Computed values

Zn2PN3 in Cmc21, +1% biaxial strain in the (001) plane by PBEsol -> volume 11 Å³/atom
Co$_8$InGeAl$_6$ in #69 by MACE-MPA-0 (machine-learned potential) -> formation energy -0.4 eV/atom
ferroelectric LiTaO$_3$ by PBEsol (remark: doubtful) -> formation energy -2.8 eV/atom [expt.: formation enthalpy -1416 kJ/mol (rhombohedral, powder, 298 K, oxide melt solution calorimetry with thermochemical cycle)]
K$_2$NiH$_4$ in #139 by PBEsol+DMFT -> largest lasting moment of a d shell in the paramagnet 0.034 μB, largest instantaneous moment of a d shell 0.967 μB, mass enhancement of the quasiparticles 1.228
CrPd$_2$ in #63 by r²SCAN (remark: not the ground state) -> density 9.789 g/cm³, mean distance to the nearest neighbour 2.670 Å, lattice constant a 3.729 Å, lattice constant b 11.89 Å, lattice constant c 4.054 Å, mean distance from the Pd site to its 12 nearest neighbours 2.769 Å
Mg$_2$ZnGeO$_4$ in #12 by PBEsol -> extinction coefficient at 193 nm 1.236
YBiO$_4$ in #141 by PBEsol -> volume 15 Å³/atom
NiAg$_2$Mn$_2$O$_6$ in #148 by HSE06 (remark: not the ground state) -> largest spin moment on one atom 3.021 μB